PBEsol run on Zr2TaAuN in P4/mmm (remark: without LO-TO splitting) finished: maximum zone-center phonon frequency (no LO-TO splitting) = 688 cm^-1
BEEF-vdW run on Tl2In3Cl2Br3 in Cm finished: volume per atom = 38.5 Å³/atom
r²SCAN run on YAl₃C₃ in P6₃/mmc finished: density = 3.913 g/cc, average distance from each atom to its closest neighbor = 2.098 Å, lattice constant a = 3.419 Å, lattice parameter c = 17.26 Å, mean distance between the yttrium site and the 6 closest atoms = 2.551 Å
PBEsol run on KLaHf2O6 in P4/mmm finished: electron effective mass m* = 0.57 mₑ
PBEsol run on ordered Sr₀.₅Ca₀.₅AlSiO₄F in C2, -1.5% isotropic strain within the (010) plane finished: E_strain = 4.123 meV per atom, mean in-plane stress σ∥ (positive = tensile) = -4.064 GPa
SevenNet-l3i5 (machine-learned potential) run on W₃Rh₂Pt in P3m1 (remark: doubtful: the cell is unstable against strain in DFT) finished: C44 = 61.06 GPa, Hill-averaged Poisson ratio = 0.379, aggregate compressional wave velocity VP = 4.623 km/s, polycrystalline transverse sound velocity = 2.042 km/s, θD from the mean sound velocity = 275.3 K
PET-OMAD-S+D3(BJ) (machine-learned potential) run on KMgAgTe2 in I-4m2 finished: formation energy from the elements = -0.71 eV per atom
AM05 run on BaZn4La in F-43m finished: volume per atom = 21.8 Å³/atom
PBEsol run on LuNiF6 in R-3 finished: minimum optical phonon frequency ω_min at the Γ point (imaginary modes negative) = 85.44 cm^-1
r²SCAN run on Rb₂CdBr₄ in I4/mmm, in the Rb₂CrBr₄ lattice (remark: without LO-TO splitting) finished: maximum zone-center phonon frequency (no LO-TO splitting) = 210 cm^-1
HSE06 run on LaLiSTe in R-3m, (10-10) in-plane biaxial strain of +1.5%, no out-of-plane cell relaxation finished: calculated minimum direct band gap = 3.300 eV, E_strain = 3.687 meV per atom, mean in-plane stress σ∥ (positive = tensile) = 1.379 GPa
r²SCAN run on Ta₄ZnPd₅ in Cmmm finished: density = 13.87 g/cc, average distance from each atom to its closest neighbor = 2.786 Å, lattice constant a = 3.987 Å, b lattice parameter = 19.89 Å, lattice parameter c = 3.991 Å, mean distance between the zinc site and the 12 closest atoms = 2.829 Å
HSE06 run on ordered W₀.₃₇₅Mo₀.₆₂₅ in P4/mmm, in the W₃Cr₅ lattice finished: minimum optical phonon frequency ω_min at the Γ point (imaginary modes negative) = 94.68 cm^-1
r²SCAN run on Al7P2As3Sb2 in R3m finished: formation energy from the elements = -0.51 eV per atom
PBEsol run on AgZr₄InC₂ in P-6m2 finished: formation energy from the elements = -0.64 eV per atom
PET-OMat-S (machine-learned potential) run on TiCuZnAl in Pmmm finished: Voigt–Reuss–Hill shear modulus = 47.02 GPa, modulus of elasticity (Hill average) = 123.5 GPa, Hill-averaged Poisson ratio = 0.313, aggregate compressional wave velocity VP = 5.450 km/s, polycrystalline transverse sound velocity = 2.844 km/s, θD from the mean sound velocity = 388.0 K
PBEsol run on manganese monoxide in Cmc2₁ finished: volume per atom = 12.0 Å³/atom; vs lab value: MnO (Fm-3m): volume = 10.96 Å³/atom (diffraction)
PET-MAD-S 1.6+D3(BJ) (machine-learned potential) run on YGaTe₃ in Cmc2₁ finished: formation energy from the elements = -1.02 eV per atom
TPSSh run on ordered Sc₀.₅In₀.₅N in P4/nmm, +0.75% isotropic strain within the (001) plane finished: calculated minimum direct band gap = 1.364 eV
r²SCAN run on Sr3TaN3 in Cmcm, on the lattice of Ca3TaN3 finished: minimum optical phonon frequency ω_min at the Γ point (imaginary modes negative) = 69.04 cm^-1, relative permittivity εr (electronic contribution, averaged over directions) = 6.739, n_avg (long-wavelength limit, mean over directions) = 2.596
PBEsol run on IrPt₂Zn in P4/mmm finished: minimum optical phonon frequency ω_min at the Γ point (imaginary modes negative) = 104.6 cm^-1, ρph(300 K) in the ab plane = 13.05 μΩ cm, c-axis ρe-ph at 300 K = 13.00 μΩ cm, electron-phonon coupling strength λ = 0.435, electron MFP at 300 K = 6.408 nm
HSE06 run on CdPbBi2 in I-42d finished: volume per atom = 39.7 Å³/atom
r2SCAN+SOC run on CuAgIn₂S₄ in I-4 finished: volume per atom = 22.8 Å³/atom
N12 run on RbK₂LaBr₆ in R3 finished: volume per atom = 42.3 Å³/atom